First-principles data

tetragonal Ru2Pd2SbAs in P-4m2
functional: HSE06
DOS near E_F (about ±0.4 eV): 0.434 states/eV per atom
G_Hill: 60.67 GPa
E_Hill: 164.0 GPa
alloy formation enthalpy from the F-43m parent compounds RuPdSb and RuPdAs: 11.00 meV atom⁻¹
Hill-averaged Poisson ratio: 0.351
polycrystalline longitudinal elastic wave velocity v_l: 5.134 km/s

Fe3Sn in Fm-3m, Zn substituting for Fe (next to 4 Fe and 4 Sn), 16.7% Zn
functional: LDA
DOS near E_F (about ±0.4 eV): 0.958 states/eV per atom
degree of spin polarisation around E_F: -44.32 %
net spin magnetisation per cell: 10.77 μ_B
highest spin moment of any atom: 2.281 μ_B

TiRhCoZn in F-43m, neutral Ti vacancy, 32-atom cell
functional: r2SCAN
DOS near E_F (about ±0.4 eV): 0.469 states/eV per atom

hexagonal Rh6BSn4 in P63/mmc
functional: PBEsol
DOS near E_F (about ±0.4 eV): 0.281 states/eV per atom

Ag3Te2 in P2, Au substituting for Ag (10-fold site), 1 in 18
functional: HSE06
DOS near E_F (about ±0.4 eV): 0.408 states/eV per atom

monoclinic Ti2Nb6GaB7 in Cm, far pair
functional: HSE06
DOS near E_F (about ±0.4 eV): 0.229 states/eV per atom

orthorhombic TiCoSn in Pnma
functional: PBEsol
DOS near E_F (about ±0.4 eV): 0.569 states/eV per atom

orthorhombic Fe3Co5Pt in Imm2
functional: PBEsol
DOS near E_F (about ±0.4 eV): 1.213 states/eV per atom
degree of spin polarisation around E_F: -37.87 %
highest spin moment of any atom: 2.549 μ_B

cubic ZrCu2Zn in Fm-3m, neutral vacancy on the Cu sublattice (V_Cu), 32-atom cell
functional: PBEsol
DOS near E_F (about ±0.4 eV): 0.437 states/eV per atom

rhombohedral W3Mo3RuIr in R3, neutral vacancy on the Ir sublattice (V_Ir), 32-atom cell
functional: PBEsol
DOS near E_F (about ±0.4 eV): 0.977 states/eV per atom

A15 Nb3Al in Pm-3n, Rh substituting for Nb, 1 in 24
functional: HISS
DOS near E_F (about ±0.4 eV): 0.731 states/eV per atom

monoclinic Ti5N in C2/c
functional: HSE12
DOS near E_F (about ±0.4 eV): 0.372 states/eV per atom

tetragonal Mg6VFeO8 in P4/mmm, neutral vanadium-on-Mg antisite (site 1 of 3), 32-atom cell
functional: PBEsol
DOS near E_F (about ±0.4 eV): 0.358 states/eV per atom
degree of spin polarisation around E_F: 12.52 %
net spin magnetisation per cell: 15.06 μ_B
highest spin moment of any atom: 3.151 μ_B

In3AlN2As2 in Pm
functional: SOGGA
DOS near E_F (about ±0.4 eV): 0.079 states/eV per atom

tetragonal La2Cu3Ga4Al in P-4m2, neutral vacancy on the Ga sublattice (V_Ga) (site 2 of 3), 30-atom cell
functional: r2SCAN
DOS near E_F (about ±0.4 eV): 0.485 states/eV per atom

B2 VRu in Pm-3m
functional: HSEsol
DOS near E_F (about ±0.4 eV): 1.181 states/eV per atom

rhombohedral Co2Sb3 in R-3c, neutral N interstitial (N_i), 30-atom cell
functional: PBEsol
remark: doubtful: the average over energy may be far from the value at the Fermi level itself, and can even change the other way
DOS near E_F (about ±0.4 eV): 0.641 states/eV per atom

Zr6RhBi2 in P-62m, Pb substituting for Bi, 1 in 6
functional: r2SCAN
DOS near E_F (about ±0.4 eV): 0.823 states/eV per atom

orthorhombic TaV5CrGa in Pmm2
functional: HSE06
DOS near E_F (about ±0.4 eV): 0.735 states/eV per atom
alloy formation enthalpy from the Pm-3 parent compounds V6CrGa and Ta6CrGa: 59.45 meV atom⁻¹

PtCu3 in Pm-3m
functional: HSE12s
DOS near E_F (about ±0.4 eV): 0.236 states/eV per atom

cubic ZrNbW4 in F-43m, neutral vacancy on the W sublattice (V_W), 24-atom cell
functional: MS-PBEl
DOS near E_F (about ±0.4 eV): 0.646 states/eV per atom

Ti2AlN MAX phase, Rh dopant on an Al site (Rh_Al), 12.5% Rh
functional: HSE06
DOS near E_F (about ±0.4 eV): 0.313 states/eV per atom

Pt5InBi in P4/mmm, neutral In vacancy, 28-atom cell
functional: r2SCAN
DOS near E_F (about ±0.4 eV): 0.496 states/eV per atom

Pd4Au3 in C2/m
functional: AM05
DOS near E_F (about ±0.4 eV): 1.153 states/eV per atom

V6Cr5Al in Immm, Fe substituting for V (next to 2 Al, 6 Cr and 6 V), 16.7% Fe
functional: HSE06
DOS near E_F (about ±0.4 eV): 0.494 states/eV per atom

monoclinic TiPt3Ag2 in P2/m
functional: r2SCAN
DOS near E_F (about ±0.4 eV): 0.423 states/eV per atom

tetragonal Ca2RhNi3Sb4 in P-4m2, neutral vacancy on the Sb sublattice (V_Sb) (site 3 of 3), 30-atom cell
functional: HSE06
DOS near E_F (about ±0.4 eV): 0.422 states/eV per atom

NbSn5 in Pmma, V substituting for Nb, 1 in 4
functional: r2SCAN
DOS near E_F (about ±0.4 eV): 0.470 states/eV per atom

tetragonal CrPtPd6 in P4/mmm, Ga dopant on a Pt site (Ga_Pt), 1 in 4
functional: r2SCAN+SOC
DOS near E_F (about ±0.4 eV): 1.196 states/eV per atom
highest spin moment of any atom: 3.513 μ_B
maximum absolute site-resolved orbital moment m_orb: 0.077 μ_B

tetragonal BaMnFeAs2 in I-4m2, neutral vacancy on the Fe sublattice (V_Fe), 25-atom cell
functional: r2SCAN+rVV10
DOS near E_F (about ±0.4 eV): 0.588 states/eV per atom
degree of spin polarisation around E_F: -1.77 %
net spin magnetisation per cell: 31.44 μ_B
highest spin moment of any atom: 3.917 μ_B

Sr2MgCu3As4 in P-4m2, neutral As vacancy (site 1 of 3), 40-atom cell
functional: r2SCAN+SOC
DOS near E_F (about ±0.4 eV): 0.155 states/eV per atom

spinel CuCr2Se4
functional: r2SCAN
DOS near E_F (about ±0.4 eV): 0.303 states/eV per atom
degree of spin polarisation around E_F: 49.71 %
highest spin moment of any atom: 3.027 μ_B
experiment: ordered moment 2.64 μB (single crystal, for Cr, polarized neutron diffraction)